Simulation summary

When orthorhombic TiOI in Pmmn is calculated with r2SCAN+U+rVV10, the theoretical band-gap energy is 0.87 eV.
We ran r2SCAN+rVV10 on La3CrAs5 in P63/mcm and found that its total magnetic moment per atom is 0.00 μB per atom.
When tetragonal TiTa2NbS2 in P4mm is calculated with r2SCAN+rVV10, the formation energy per atom is -0.92 eV atom⁻¹.
When triclinic phosphorus oxynitride (PON) in P1 is calculated with r2SCAN+rVV10, the formation energy per atom is -1.25 eV atom⁻¹. Experiment gives PON (alloy, I-42d) a formation enthalpy of -371.7 kJ/mol (298 K, high-temperature solution calorimetry in sodium molybdate melt).
We ran GGA-PBE on tetragonal Sc2Ni in I4/mcm and found that its formation energy per atom is -0.31 eV atom⁻¹.
We ran an independent-particle absorption spectrum (r2SCAN+rVV10, shifted to HSE06's gap) on orthorhombic Tl2AgVS4 in Fddd (gap: HSE06, wavelength: 589, thickness: 500) and found that its theoretical absorption onset relative to the band gap is 0.26 eV, its variation of the optical absorption onset with polarisation is 0.28 eV, its α(589 nm) is 0.39 per μm, its photovoltaic efficiency limit for an absorber thickness of 500 nm is 16.3 %, its index of refraction at 589 nm is 3.14 and its Δn(589 nm) is 0.178.
When rhombohedral KInSe2 in R-3m (start: r²SCAN) is calculated with GW (G₀W₀@r2SCAN), the theoretical band-gap energy is 2.36 eV. As measured, KInSe2 (C2/c) has an optical gap of 2.71 eV (at an unstated temperature, from a Tauc plot of absorption, on a film).
When TlPb2Te4 in R-3m is calculated with r2SCAN+rVV10, the total magnetic moment per atom is 0.00 μB per atom.
When orthorhombic NaMgBi in Cmc21 is calculated with r²SCAN, the total magnetic moment per atom is 0.00 μB per atom.
When tetragonal KCu4S3 in P4/mmm is calculated with r2SCAN+rVV10, the formation energy per atom is -0.53 eV atom⁻¹.
We ran GGA-PBE on cubic Ru2AlSi in Fm-3m and found that its volume is 12.9 Å^3/atom.
When orthorhombic Cs4BiH in Cmc21 is calculated with HSE, the theoretical Eg^dir is 1.30 eV.
We ran r²SCAN on Ru2SeS3 in P21 and found that its volume is 15.6 Å^3/atom.
We ran HSE on monoclinic rubidium orthovanadate (Rb3VO4) in P21 and found that its theoretical Eg^dir is 5.65 eV.
When rhombohedral Sr2SbI in R-3m is calculated with GGA-PBE, the total magnetic moment per atom is 0.00 μB per atom.
We ran r2SCAN+U on FeOsO4 in P2/c and found that its bulk modulus K is 180 GPa.
We ran HSE on Mg2NbN3 in C2/c and found that its theoretical band-gap energy is 2.37 eV.
When 2H-barium manganite in P63/mmc (start: r²SCAN) is calculated with G₀W₀@r2SCAN, the fundamental gap from single-shot GW on top of r²SCAN is 3.94 eV, the minimum direct quasiparticle gap within a single spin channel (G_0W_0, r²SCAN starting point) is 4.15 eV, the exchange splitting of the conduction band minimum from G0W0 on top of r2SCAN is 0.00 eV and the valence band edge spin splitting (G0W0 on r2SCAN) is 0.00 eV.
When TlInBr2 in R-3m is calculated with HSE, the theoretical Eg^dir is 2.09 eV.
We ran GGA-PBEsol on Ti3O in P6/mmm and found that its theoretical band-gap energy is 0.00 eV.
We ran derived from r2SCAN and from AFQMC on cohesion (with the RPA's size correction) on orthorhombic calcium cyanamide (CaCN2) in Pnnm and found that its AFQMC cohesive energy density is 0.414 eV/Å³.
When Rb2CrTiCl6 in C2 is calculated with r2SCAN+U+rVV10, the total magnetic moment per atom is 0.00 μB per atom.
When trigonal Ba3MnRu2O9 in P-3m1 is calculated with r2SCAN+U, the D_calc is 6.77 g/cm3 and the energy relative to competing phases is -24 meV/atom.
We ran r²SCAN on hexagonal TiVPd2Ga2 in P63/mmc and found that its formation energy per atom is -0.54 eV atom⁻¹.